First-principles data

When CoP2 (P21/c) is measured, the density is 5.08 g/cm³ (monoclinic, 300 K). When CoP2 (P21/c) is calculated with r²SCAN, the crystal density is 5.18 g/cc, the ΔE vs. competing phases is -10 meV/atom and the cohesive energy is 4.35 eV per atom.
When KAg3O2 (Ibam) is calculated with HSE, the calculated direct band gap is 1.75 eV.
We ran r²SCANh on YBS3 (P21) and found that its cell volume per atom is 19.0 Å^3/atom.
We ran r²SCAN on KLa2FeO4 (P-3m1) and found that its crystal density is 4.91 g/cc, its ΔE vs. competing phases is 132 meV/atom and its cohesive energy is 5.75 eV per atom.
When KIF4 (P4/mmm) is calculated with PBE0, the formation energy per atom is -1.93 eV per atom.
When Mn2FeMoO6 (R3) is calculated with HSE, the calculated E_gap is 0.82 eV.
We ran r²SCAN on PbSn3 (P-6m2) and found that its net magnetization is 0.00 μ_B/atom.
In the lab, LaAuSb (P63/mmc) shows a volume of 26.13 Å³/atom (295 K, diffraction). When LaAuSb (P63/mmc) is calculated with r²SCAN, the cell volume per atom is 27.1 Å^3/atom.
We ran r²SCAN+U on Ba2Bi2NiO6 (Ccc2) and found that its crystal density is 6.98 g/cc and its ΔE vs. competing phases is 88 meV/atom.
When Ti3Se2S2Br4 (P2/m) is calculated with r²SCAN, the cell volume per atom is 25.9 Å^3/atom.
We ran r²SCAN on Lu3MoO6(BO3) (P63) and found that its crystal density is 7.99 g/cc, its ΔE vs. competing phases is 27 meV/atom and its cohesive energy is 6.80 eV per atom.
We ran r²SCAN+rVV10 on Li2CoCl4 (Imma) and found that its calculated direct band gap is 1.56 eV.